Computed values

## hexagonal C40 titanium disilicide, +0.5% uniaxial strain along [1-100]
PBEsol results
atomic volume: 13.9 A^3/atom
experiment: unstrained TiSi2 (Fddd): volume = 14.14 Å³/atom (diffraction)

## Pd6CuAu in P2/m
EAM (force field) results
atomic volume: 14.7 A^3/atom

## orthorhombic Cu4CdHgSn2Te8 in No. 38
PBEsol results
atomic volume: 29.5 A^3/atom

## rhombohedral ordered Sc0.25Al0.75N in No. 160, -2.25% biaxial strain in the (11-20) plane
r²SCAN results
atomic volume: 11.1 A^3/atom

## orthorhombic MnPt2 in No. 62
PBEsol results
atomic volume: 14.3 A^3/atom

## epsilon-elemental iron, +2% uniaxial strain along [1-100]
EAM (force field) results
atomic volume: 12.4 A^3/atom
experiment: unstrained Fe (Im-3m): volume = 11.78 Å³/atom (diffraction)

## orthorhombic Ba4NiAgO8 in No. 65, +2% uniaxial strain along [100]
r²SCAN results
atomic volume: 15.5 A^3/atom

## monoclinic AlGa3Se4Te2 in No. 8
PET-OMAD-S+D3(BJ) (machine-learned potential) results
atomic volume: 25.1 A^3/atom

## cubic Ba3GeO in No. 221
r²SCAN results
atomic volume: 31.0 A^3/atom

## monoclinic Li3MgPd4Zn4 in No. 8
r²SCAN results
atomic volume: 14.0 A^3/atom

## cubic CoFe7 in No. 225
SevenNet-0 (machine-learned potential) results
atomic volume: 11.6 A^3/atom

## rhombohedral As2S2Te in No. 160
rev-vdW-DF2 results
atomic volume: 22.7 A^3/atom

## rhombohedral Hf2PtSe6 in No. 148
HSE06+D3 results
atomic volume: 24.6 A^3/atom

## hexagonal scandium monotelluride in No. 194, -0.75% biaxial strain in the (10-10) plane
optB88-vdW results
atomic volume: 25.3 A^3/atom
experiment: unstrained ScTe (P63/mmc): volume = 24.71 Å³/atom (293 K, diffraction)

## rhombohedral ordered GaSe0.5S0.5 in No. 160, +1% biaxial strain in the (0001) plane
r2SCAN+D3(BJ) results
atomic volume: 23.3 A^3/atom

## Ga2InP2As in Pmm2
GFN1-xTB (tight binding) results
atomic volume: 23.7 A^3/atom

## orthorhombic B2PN in No. 38
r2SCAN+rVV10 results
atomic volume: 12.4 A^3/atom

## monoclinic ScC2 in No. 12
r²SCAN results
atomic volume: 11.1 A^3/atom

## CaH2 in Fm-3m, +1% biaxial strain in the (001) plane
PBEsol results
atomic volume: 13.1 A^3/atom
experiment: unstrained CaH2 (Pnma): volume = 11.98 Å³/atom (diffraction)

## tetragonal Sr2Sc2O5 in No. 123
r²SCAN results
atomic volume: 14.4 A^3/atom

## Y8P4TeSe3 in Imm2, at 1 GPa
PET-OMat-S (machine-learned potential) results
atomic volume: 24.0 A^3/atom

## trigonal In4P in No. 164
TM results
atomic volume: 24.2 A^3/atom

## trigonal ZnIrBr6 in No. 143
PBEsol results
atomic volume: 25.7 A^3/atom

## monoclinic NaGaCl3Br in No. 8, -2.4% uniaxial strain along [010]
PBEsol results
atomic volume: 29.0 A^3/atom